1. ReFeP, (010) film, about 8 Å thick, with Cr for the outermost Fe: DFT (PBEsol) mean distance to the closest neighbouring atom 2.266 Å, geometric thickness (center to center of the outermost atoms) 6.227 Å, distance from a substituted site to the nearest host atom in the film 2.374 Å
2. intermetallic SrCaIrRh$_3$ (R3m): DFT-LDA calculated energy band gap 0.00 eV
3. intermetallic Ir$_3$Ni(100) surface (I4/mmm), 3.7 Å thick film: HSE06 hybrid DFT calculated energy band gap 0.00 eV
4. baddeleyite-type TaNO, Li-for-Ta substitution (Li$_{Ta}$), 1 out of 8: DD-PBE0 calculated largest gap near E$_F$ 2.587 eV, calculated electronic gap between occupied and empty levels 2.587 eV [experiment: undoped TaNO (P21/c): band gap 2.5 eV]
5. Pb$_4$F$_7$I (Cmcm), neutral Pb vacancy (V$_{Pb}$) (4-fold site), supercell of 24 atoms: SCAN+rVV10 (remark: doubtful: the moment doesn't fit the electron count, so bands are partly filled on this k-mesh) net spin magnetic moment per cell 1.212 Bohr magnetons, highest spin magnetic moment among all atomic sites 0.362 Bohr magnetons
6. TaMoS$_2$Te$_2$ (Pm), sheet, 3L: rVV10 (remark: doubtful) work function 4.92 eV
7. GdCuOSe (P4/nmm), As-for-Se substitution (As$_{Se}$), 1 out of 8: HSE06 hybrid DFT calculated largest gap near E$_F$ 1.943 eV, calculated electronic gap between occupied and empty levels 0.000 eV, highest spin magnetic moment among all atomic sites 6.847 Bohr magnetons
8. intermetallic Fe$_2$Pd$_3$Ni (C2/m): PET-OMat-S (machine-learned potential) formation energy from the elements -0.06 eV per atom
9. NbMo$_2$SSe$_5$ (Cm): r²SCAN+D3(BJ) average distance from Mo to its 6 nearest neighbors 2.522 Å
10. scandium niobium oxide ScNbO$_4$ (C2/c), (010) surface plane, 15.7 Å thick film: HISS (remark: doubtful: the cells may differ in a second way, such as a distortion that only some of them made, so their differences needn't come from the stated change) calculated smallest valence-to-conduction band gap at the same k-point 5.782 eV [experiment: bulk ScNbO4 (monoclinic wolframite-type, P2/c): band gap 4.8 eV (powder, UV-vis diffuse reflectance)]
11. intermetallic MnAl$_3$(100) surface (P4$_2$/mnm), 12.4 Å thick film: r²SCAN+rVV10 calculated energy band gap 0.00 eV [experiment: bulk MnAl3 (phase not stated): band gap 0 eV (metallic, no gap)]
12. UNCl (P4/nmm), Ta-for-U substitution (Ta$_{U}$), 1 out of 8: MVS net spin magnetic moment per cell 15 Bohr magnetons, highest spin magnetic moment among all atomic sites 2.045 Bohr magnetons
13. MgScGa (P31m), Sn substituting for Ga (next to 6 Mg and 3 Sc), 1 in 9: HSE06 hybrid DFT ΔE$_{sub}$ 0.35 eV
14. GaAl$_3$AsP$_2$Bi (Cm): DFT-LDA formation energy from the elements -0.28 eV per atom
15. intermetallic Hf$_{12}$Al$_3$Sn (P4/mmm), neutral Hf vacancy (V$_{Hf}$) (site 1 of 5), supercell of 32 atoms: DFT (PBEsol) density of states N(E) averaged over approximately E$_F$ ± 0.4 eV 0.831 states/eV per atom
16. CaRu4Sn6 (I-42m), (001) surface, 9.8 Å film: DFT (PBEsol) surface energy per unit area 1.54 J m⁻²
17. niobium vanadium carbide NbVC (Pnma), (100) surface plane, 15.7 Å thick film: r2SCAN meta-GGA work function 3.37 eV
18. NiAs-type BaO(11$\bar{2}$0) surface, 11.2 Å thick film: SCAN+rVV10 ionization potential 2.16 eV [experiment: BaO (Fm-3m): ionisation energy 5 eV (photoemission threshold)]
19. In$_4$GaTe$_3$Se$_2$(11$\bar{2}$0) surface (R$\bar{3}$m), 8.4 Å thick film: r2SCAN meta-GGA surface energy per unit area 0.21 J m⁻²
20. copper aluminum telluride CuAlTe$_2$ (Pm), sheet, 3L: r²SCAN+D3(BJ)+SOC cleaving energy 0.35 J m⁻²
21. InSiTe$_3$ (P$\bar{3}$1m), Rh-for-Te substitution (Rh$_{Te}$), 1 out of 18: vdW-DF-cx net spin magnetic moment per cell 0.996 Bohr magnetons, highest spin magnetic moment among all atomic sites 0.493 Bohr magnetons
22. AgNCO (Cmcm), Sc substituting for Ag, 8.33% Sc: r²SCAN+rVV10 (remark: doubtful) lattice parameter along the a axis 3.410 Å, relative variation of the volume per atom -1.587 %
23. Ta3W5 (Im-3m), Nb substituting for Ta, 1 in 12: r2SCAN meta-GGA lattice parameter along the a axis 6.419 Å, mean dopant–neighbour distance over the 8 closest atoms 2.777 Å, relative variation of the volume per atom 0.018 %
24. Ca$_2$CrSbO$_6$(010) surface (P2$_1$/c), 11.0 Å thick film: HSE06 hybrid DFT ionization potential 6.05 eV